Task: estimate the DFT-PBE result for PtNiCu2Al4 in Pmmm.
Answer: electronic density of states near the Fermi level (within about 0.2 eV) 0.246 states/eV per atom

Task: estimate the PBE+D3(BJ) result for hexagonal WTaS<sub>2</sub>Se<sub>2</sub> in P-6m2, hexagonal.
Answer: electronic density of states near the Fermi level (within about 0.2 eV) 0.450 states/eV per atom

Q: What does DFT-PBE give for Sc2V2PtCu in P4/mmm?
A: The electronic density of states near the Fermi level (within about 0.2 eV) is 0.934 states/eV per atom.

Q: What does PW91 give for cubic RuSi<sub>2</sub> in Fm-3m, cubic?
A: The electronic density of states near the Fermi level (within about 0.2 eV) is 0.793 states/eV per atom and the mean Fermi velocity ⟨v<sub>F</sub>⟩ is 5.194 10⁵ m/s.

Task: estimate the DFT-PBE result for monoclinic IrPtSi<sub>2</sub> in P2<sub>1</sub>/m, monoclinic.
Answer: electronic density of states near the Fermi level (within about 0.2 eV) 0.131 states/eV per atom

Task: estimate the DFT-PBEsol result for cubic CO<sub>2</sub> in Fm-3m, cubic.
Answer: electronic density of states near the Fermi level (within about 0.2 eV) 0.632 states/eV per atom, mean Fermi velocity ⟨v<sub>F</sub>⟩ 4.126 10⁵ m/s and energy difference ΔE with respect to the P6222 phase 2851 meV per atom

Q: What does DFT (LDA) give for RuIr3Ni2Si3 in P3m1 (-1% uniaxial strain along [0001])?
A: The electronic density of states near the Fermi level (within about 0.2 eV) is 0.688 states/eV per atom.

Q: What does DFT (LDA) give for antiperovskite Sc3InN in Pm-3m?
A: The electronic density of states near the Fermi level (within about 0.2 eV) is 0.460 states/eV per atom.

Q: What does DFT-PBEsol give for rhombohedral ScYAg<sub>6</sub> in R-3m, rhombohedral?
A: The electronic density of states near the Fermi level (within about 0.2 eV) is 0.636 states/eV per atom.

Q: What does DFT-PBE give for Cu2Sb-type MnAlGe?
A: The electronic density of states near the Fermi level (within about 0.2 eV) is 0.498 states/eV per atom, the spin polarisation of the electronic states near the Fermi level is -12.61 % and the maximum site-projected spin moment is 1.992 Bohr magnetons.
Experimentally, it has an ordered moment of 1.4 μB (powder, for Mn, neutron diffraction).

Task: estimate the DFT-PBE result for trigonal TaNbWC<sub>3</sub> in P3m1, trigonal (-1.5% (0001) biaxial strain, out-of-plane dimension fixed).
Answer: electronic density of states near the Fermi level (within about 0.2 eV) 0.395 states/eV per atom, strain energy E<sub>s</sub> 13.06 meV per atom and average in-plane normal stress (+ tensile, − compressive) -12.33 GPa

Q: What does r2SCAN+rVV10 give for trigonal Ge<sub>2</sub>SbGaTe<sub>5</sub> in P3m1, trigonal ((0001) plane strained biaxially by +3%) (remark: doubtful)?
A: The electronic density of states near the Fermi level (within about 0.2 eV) is 0.145 states/eV per atom.

Q: What does DFT (r2SCAN) give for hexagonal Pt<sub>6</sub>GeSi<sub>2</sub> in P-6, hexagonal (-2% uniaxial strain parallel to [0001])?
A: The electronic density of states near the Fermi level (within about 0.2 eV) is 0.188 states/eV per atom, the strain energy E<sub>s</sub> is 1.877 meV per atom and the σ (uniaxial, tension positive) is -1.981 GPa.

Task: estimate the DFT-PBE result for rhombohedral Ag<sub>2</sub>Cu<sub>3</sub>NiSn<sub>2</sub> in R3m, rhombohedral (pressurized to 4.5 GPa).
Answer: electronic density of states near the Fermi level (within about 0.2 eV) 0.329 states/eV per atom

Q: What does PBE+D3(BJ) give for alpha-Mg ((10-10) plane strained biaxially by -1.5%)?
A: The electronic density of states near the Fermi level (within about 0.2 eV) is 0.376 states/eV per atom, the strain energy E<sub>s</sub> is 3.147 meV per atom and the average in-plane normal stress (+ tensile, − compressive) is -1.498 GPa.

Q: What does AM05 give for tetragonal NbHfPb2O6 in #107?
A: The electronic density of states near the Fermi level (within about 0.2 eV) is 0.397 states/eV per atom.

Task: estimate the DFT (r2SCAN) result for monoclinic Ni<sub>4</sub>SiGe<sub>3</sub> in Pm, monoclinic.
Answer: electronic density of states near the Fermi level (within about 0.2 eV) 0.278 states/eV per atom

Q: What does DFT-PBE give for Cr3Si in Fm-3m (+3% biaxial strain in the (110) plane, other dimensions held) (remark: doubtful)?
A: The electronic density of states near the Fermi level (within about 0.2 eV) is 0.734 states/eV per atom, the mean Fermi velocity ⟨v<sub>F</sub>⟩ is 2.159 10⁵ m/s, the spin polarisation of the electronic states near the Fermi level is -75.31 %, the maximum site-projected spin moment is 1.638 Bohr magnetons, the strain energy E<sub>s</sub> is 25.82 meV per atom and the average in-plane normal stress (+ tensile, − compressive) is 11.06 GPa.

Task: estimate the DFT (r2SCAN) result for alpha-WB in I41/amd (+0.8% biaxial strain in the (001) plane).
Answer: electronic density of states near the Fermi level (within about 0.2 eV) 0.282 states/eV per atom, strain energy E<sub>s</sub> 2.399 meV per atom and average in-plane normal stress (+ tensile, − compressive) 5.001 GPa

Task: estimate the DFT (LDA) result for TaNbC2 in P-6m2 (at 5 GPa, started as P-6m2).
Answer: electronic density of states near the Fermi level (within about 0.2 eV) 0.428 states/eV per atom and mean Fermi velocity ⟨v<sub>F</sub>⟩ 6.163 10⁵ m/s

Task: estimate the DFT (r2SCAN) result for CdI2-type PtSe<sub>2</sub> ((0001) plane strained biaxially by -0.75%).
Answer: electronic density of states near the Fermi level (within about 0.2 eV) 0.192 states/eV per atom and mean Fermi velocity ⟨v<sub>F</sub>⟩ 4.558 10⁵ m/s

Task: estimate the DFT (LDA) result for tetragonal NiCu<sub>2</sub>Zn in P4/mmm, tetragonal.
Answer: electronic density of states near the Fermi level (within about 0.2 eV) 0.266 states/eV per atom

Task: estimate the DFT-PBE result for orthorhombic CoP<sub>4</sub> in Immm, orthorhombic (pressurized to 3 GPa).
Answer: electronic density of states near the Fermi level (within about 0.2 eV) 0.482 states/eV per atom

Task: estimate the DFT (r2SCAN) result for rhombohedral Au<sub>4</sub>Li in R-3m, rhombohedral (-1.5% (0001) biaxial strain, out-of-plane dimension fixed).
Answer: electronic density of states near the Fermi level (within about 0.2 eV) 0.257 states/eV per atom